Simulation summary

Crystal, Symmetry, System, lab value, Theory, Remark, Highest zone-center phonon [cm⁻¹]
RuPb2, I4/mcm, -, -, PET-MAD-S 1.6 (machine-learned potential), without LO-TO splitting, 164
monoclinic BiSbSeTe2, "P2/m, monoclinic", "ε_[010] = +1.5%, uniaxial", -, PET-OMAD-S+D3(BJ) (machine-learned potential), without LO-TO splitting, 162
hexagonal InPtZr, "P6_3/mmc, hexagonal", -, -, GGA-PBEsol, without LO-TO splitting, 202
trigonal GeSe2, "P3_121, trigonal", -, -, WC, without LO-TO splitting, 273
FeIn2Si, P63/mmc, -, -, r²SCAN, doubtful: it relaxed to a cell whose proportions differ from the given one's by over 8%; without LO-TO splitting, 354
AuAgCl6, R-3, -1.5% biaxial strain in the (0001) plane, -, r²SCAN, without LO-TO splitting, 310
YZnGa3, I4mm, -, -, GGA-PBEsol, without LO-TO splitting, 272
4H-SiC, P63mc, at 5 GPa, "SiC (3-layer polytype, F-43m) at ambient pressure: highest zone-centre phonon = 795 cm⁻¹ (Raman)", GGA-PBEsol, without LO-TO splitting, 932
beta′-MoO3, P21/c, -1% biaxial strain in the (001) plane, "unstrained MoO3 (Pnma): highest zone-centre phonon = 996 cm⁻¹ (298 K, b_u Mo-O stretch, infrared)", GGA-PBEsol, without LO-TO splitting, 1017
D022 Ni3V, "I4/mmm, tetragonal", applied [100]–[001] shear of +3.38%, -, SG4, without LO-TO splitting, 281
tetragonal ZnPb3Se4, "I-42m, tetragonal", fixed Hg3ZnSe4 cell, -, r²SCAN, without LO-TO splitting, 271
RuPdNi2Si8, P4/mmm, -, -, PET-OMat-S (machine-learned potential), without LO-TO splitting, 398